{"formula": "SrCaFeN2", "sg": "C2/m", "case": "on the lattice of BaCaFeN2", "xc": "GGA-PBEsol", "net magnetization [Bohr magnetons per atom]": 0.39}
{"formula": "Mn2Ge", "sg": "P6_3/mmc", "xc": "DFT-LDA", "net magnetization [Bohr magnetons per atom]": 1.02}
{"formula": "MnCrF5", "sg": "C2/c", "xc": "TPSS", "net magnetization [Bohr magnetons per atom]": 1.14}
{"formula": "SrCaFePbO6", "sg": "F-43m", "xc": "BEEF-vdW", "net magnetization [Bohr magnetons per atom]": 0.36}
{"formula": "Heusler MnCo2Si", "case": "+2.4% biaxial strain parallel to (001), zero out-of-plane strain", "xc": "HSE06 hybrid DFT", "net magnetization [Bohr magnetons per atom]": 1.28, "measured": "unstrained MnCo2Si (L2_1 full Heusler, Fm-3m): saturation moment per atom = 1.268 μB (4 K, neutron diffraction)"}
{"formula": "LaMnSbO6", "sg": "P312", "case": "+2% biaxial strain in the (0001) plane", "xc": "PBEsol+U", "net magnetization [Bohr magnetons per atom]": 0.33}
{"formula": "C12H20CoN2O12", "sg": "C2/m", "case": "P = 0.5 GPa", "xc": "HSE06 hybrid DFT", "net magnetization [Bohr magnetons per atom]": 0.06}
{"formula": "Y2TiFe3Ge4", "sg": "C222", "case": "with the lattice vectors of Y2MnFe3Ge4", "xc": "vdW-DF2", "net magnetization [Bohr magnetons per atom]": 0.26}
{"formula": "CrSn2O6", "sg": "P42/mnm", "case": "-0.8% uniaxial strain along [110]", "xc": "v2-sregTM", "net magnetization [Bohr magnetons per atom]": 0.22}
{"formula": "CrPt2", "sg": "Cm", "xc": "HSE06 hybrid DFT", "net magnetization [Bohr magnetons per atom]": 1.35}
{"formula": "KV2Br6", "sg": "P-31m", "case": "spins ferromagnetic", "xc": "HSE06 hybrid DFT", "net magnetization [Bohr magnetons per atom]": 0.56}
{"formula": "HfNbMoS6", "sg": "R3", "xc": "HSE06 hybrid DFT", "remark": "not the ground state", "net magnetization [Bohr magnetons per atom]": 0.33}
{"formula": "Dy4SnSiS2", "sg": "I-4m2", "xc": "HSE06 hybrid DFT", "net magnetization [Bohr magnetons per atom]": 2.50}
{"formula": "Co7NiGe4", "sg": "C2/m", "xc": "HSE06 hybrid DFT", "remark": "doubtful: the cell isn't fully relaxed", "net magnetization [Bohr magnetons per atom]": 0.82}
{"formula": "CsTiSe2", "sg": "C2/c", "case": "-1% biaxial strain in the (100) plane", "xc": "HSE06 hybrid DFT", "net magnetization [Bohr magnetons per atom]": 0.25}
{"formula": "Ba2SrRuS6", "sg": "I4/m", "case": "P = 1.5 GPa", "xc": "r2SCAN meta-GGA", "net magnetization [Bohr magnetons per atom]": 0.00}
{"formula": "CsK2MnSe4", "sg": "I-42m", "xc": "RS-DDH", "net magnetization [Bohr magnetons per atom]": 0.25}
{"formula": "CoNi7", "sg": "P-6m2", "xc": "DFT-LDA", "net magnetization [Bohr magnetons per atom]": 0.74}
{"formula": "MgNi2Ga", "sg": "Fm-3m", "case": "with the lattice vectors of MgPd2Ga", "xc": "HSE06 hybrid DFT", "remark": "doubtful", "net magnetization [Bohr magnetons per atom]": 0.30}
{"formula": "TaCo2Ni", "sg": "I-4m2", "xc": "r2SCAN meta-GGA", "net magnetization [Bohr magnetons per atom]": 0.52}
{"formula": "Ti3CrCN", "sg": "Amm2", "case": "with the lattice vectors of Ti3MoCN", "xc": "HSE06 hybrid DFT", "net magnetization [Bohr magnetons per atom]": 0.17}
{"formula": "C8H5NiS5", "sg": "P2_1", "case": "P = 3 GPa", "xc": "r2SCAN+D3(BJ)", "net magnetization [Bohr magnetons per atom]": 0.05}
{"formula": "TiTaO4", "sg": "I-4m2", "xc": "TPSS", "net magnetization [Bohr magnetons per atom]": 0.13}
{"formula": "CaRuPb2O6", "sg": "R3", "case": "R3 site ordering, fraction of unlike pairs = 43%", "xc": "r2SCAN meta-GGA", "net magnetization [Bohr magnetons per atom]": 0.20}
{"formula": "Ni6IrPt", "sg": "P4/mmm", "case": "with the lattice vectors of Rh6IrPt", "xc": "GGA-PBEsol", "net magnetization [Bohr magnetons per atom]": 0.71}
{"formula": "MnHg3Se4", "sg": "P-43m", "case": "+1% isotropic strain within the (111) plane", "xc": "GGA-PBEsol", "net magnetization [Bohr magnetons per atom]": 0.62}
{"formula": "FePt2", "sg": "I4_1/amd", "case": "AFM stacking of FM (110) layers", "xc": "HSE12s", "net magnetization [Bohr magnetons per atom]": 0.00}
{"formula": "LiCrSe2", "sg": "P-3m1", "xc": "DFT-LDA", "net magnetization [Bohr magnetons per atom]": 0.75}
{"formula": "L10 iron platinum", "sg": "P4/mmm", "xc": "GGA-PBEsol", "net magnetization [Bohr magnetons per atom]": 1.60, "measured": "net moment = 1.7 μB/atom"}
{"formula": "Fe9Co2Pt", "sg": "P4/mmm", "xc": "DFT-LDA", "net magnetization [Bohr magnetons per atom]": 2.15}
{"formula": "NiCuPt", "sg": "Imma", "case": "P = 4.5 GPa", "xc": "HSE03", "net magnetization [Bohr magnetons per atom]": 0.24}
{"formula": "pyrochlore yttrium ruthenate", "case": "-0.5% [001] uniaxial strain", "xc": "HSE06 hybrid DFT", "remark": "doubtful: the cells may be in different spin or electronic states, so their differences needn't come from the stated change", "net magnetization [Bohr magnetons per atom]": 0.00}